DFT results

When CsO [Immm] (+1% uniaxial strain along [001]) is calculated with PBEsol, the volume per atom is 25.5 A^3/atom. Experimentally, unstrained CsO (Immm) has a volume of 26.11 Å³/atom (diffraction). When GaSbSeTe2 [Imm2, #44] (+1% uniaxial strain along [001]) is calculated with PBE+D3 (remark: doubtful), the near-Fermi-level density of states (DOS, window half-width ≈ 0.2 eV) is 0.344 states/eV per atom. We ran PBEsol on TlAlAs2 [P4/mmm] (at 3 GPa) and found that its lattice parameter a is 3.463 Å, its c is 6.735 Å, its density is 7.836 g/cc, its avg. NN distance r_NN is 2.759 Å, its minimum first-shell distance around Al is 2.756 Å and its maximum distance from Al to its first-shell neighbors is 2.756 Å. We ran WC on ordered ZrSi0.5Ge0.5 [C2/m, #12] and found that its near-Fermi-level density of states (DOS, window half-width ≈ 0.2 eV) is 0.441 states/eV per atom and its mean Fermi speed is 3.780 10⁵ m/s. When FeNbTe2Se2 [P-6m2, #187] is calculated with rVV10, the near-Fermi-level density of states (DOS, window half-width ≈ 0.2 eV) is 0.915 states/eV per atom, the degree of spin polarisation around E_F is -13.09 %, the G_VRH is 12.57 GPa, the VRH Young's modulus is 34.05 GPa, the elastic tensor component C11 is 79.25 GPa and the elastic tensor component C12 is 36.66 GPa. We ran PBEsol on Ba2MgIrO6 [Fm-3m, #225] and found that its largest single-site spin moment (m_max) is 1.154 μ_B. We ran HSE06@PBE on a freestanding sheet of CaGeBr5Cl and found that its electron affinity χ is 5.12 eV. We ran PBE+U on KMnSO4 [Pnma] and found that its largest single-site spin moment (m_max) is 4.720 μ_B. We ran SCAN on TiN and found that its volume per atom is 9.5 A^3/atom. In experiments on it, the volume is 9.49 Å³/atom (diffraction). When LaYCu2Sb4 [P4mm, #99] (+1.2% uniaxial strain along [100]) is calculated with PBEsol, the volume per atom is 23.1 A^3/atom. When Y3Si6N11 [P4bm] (+3% biaxial strain in the (001) plane) is calculated with LAK, the calculated lowest direct bandgap is 3.714 eV. When wurtzite GaP [P63mc] (+0.8% biaxial strain in the (10-10) plane) is calculated with LDA, the electron band mass is 0.17 m0. Experiment gives unstrained GaP (zincblende, F-43m) an electron mass of 0.35 m_e (X minimum). When CsNiSn3O8 [Cm, #8] is calculated with PBE+U, the enthalpy of formation is -1.84 eV/atom. We ran PBEsol on PtCoNiSi6 [P3m1] and found that its volume per atom is 13.8 A^3/atom. We ran AM05 on LiCaP [P-62m] (+2% biaxial strain in the (0001) plane) and found that its electron band mass is 0.36 m0. When Ta2NbC3 [Ima2, #46] is calculated with MACE-MPA-0 (machine-learned potential), the lowest zone-center optical phonon frequency (negative if imaginary) is 74.46 cm-1. We ran HSE06@PBE on CdZn5O6 [P3m1, #156] (at 8 GPa) and found that its calculated lowest direct bandgap is 1.746 eV. When NbW2MoS5Te3 [Pm] (-2% biaxial strain in the (001) plane) is calculated with r2SCAN+D3(BJ), the maximum distance from Nb to its first-shell neighbors is 2.401 Å and the lattice strain Δd/d_0 of the (001) planes is 1.199 %. We ran PBE+D4 on wurtzite InP [P63mc, #186] and found that its hole effective mass (harmonic mean over directions) is 0.139 m0, its G_VRH is 30.79 GPa, its VRH Young's modulus is 79.77 GPa, its elastic tensor component C11 is 109.4 GPa and its elastic tensor component C12 is 48.10 GPa. As measured, InP (F-43m) has a shear modulus of 33 GPa and a Young's modulus of 86 GPa. As measured, InP (P63mc) has a hole mass of 0.81 m_e (nanostructure, along c, magneto-photoluminescence up to 29 T). When Ba2HfCrO6 [P4/mmm] is calculated with SevenNet-l3i5 (machine-learned potential), the elastic tensor component C44 is 84.96 GPa. When a freestanding sheet of GeBiInTe4 is calculated with PBEsol (remark: doubtful: the gap is so narrow that the bands may be crossed or inverted), the calculated lowest direct bandgap is 0.735 eV. We ran HSE06@PBE on Ge2BiSb3Te8 [Pm, #6] (+1.5% biaxial strain in the (001) plane, other dimensions held) (remark: doubtful: the k-points may have missed a band edge, or a crossing of bands) and found that its calculated E_gap is 0.43 eV. When HfNi6Ge3Si3 [P-6m2, #187] (-2.25% biaxial strain in the (0001) plane) is calculated with PBE, the near-Fermi-level density of states (DOS, window half-width ≈ 0.4 eV) is 0.578 states/eV per atom. When InGa2P3 [P3m1, #156] (-1% uniaxial strain along [0001]) is calculated with PET-OMat-S (machine-learned potential), the volume per atom is 22.6 A^3/atom. We ran r2SCAN on FeCr2Se4 [Fd-3m, #227] (on the lattice of FeCr2S4) and found that its magnetic moment is 0.30 Bohr magnetons per atom. When Ba3V2Ge4O14 [C2, #5] is calculated with PBE+U, the enthalpy of formation is -2.62 eV/atom. When Bi2TiAlO6 [P4/mmm, #123] (at 9 GPa) is calculated with PBE, the volume per atom is 11.3 A^3/atom. When ordered Ca0.5Sr0.5RuO3 [Imm2, #44] is calculated with PW91, the near-Fermi-level density of states (DOS, window half-width ≈ 0.2 eV) is 0.447 states/eV per atom, the degree of spin polarisation around E_F is -44.28 % and the largest single-site spin moment (m_max) is 1.284 μ_B. We ran PBEsol on ScNbS4 [P2/m, #10] (+1.5% biaxial strain in the (100) plane) and found that its calculated E_gap is 0.00 eV. When NaAlS2 [I41/amd, #141] is calculated with GW (G₀W₀@PBE), the calculated E_gap is 3.35 eV. When Cs2ZrPAs [Immm, #71] is calculated with r2SCAN, the near-Fermi-level density of states (DOS, window half-width ≈ 0.2 eV) is 1.130 states/eV per atom. When YIn3 [Fm-3m, #225] (at 3 GPa) is calculated with r2SCAN, the near-Fermi-level density of states (DOS, window half-width ≈ 0.2 eV) is 0.658 states/eV per atom and the mean Fermi speed is 7.766 10⁵ m/s.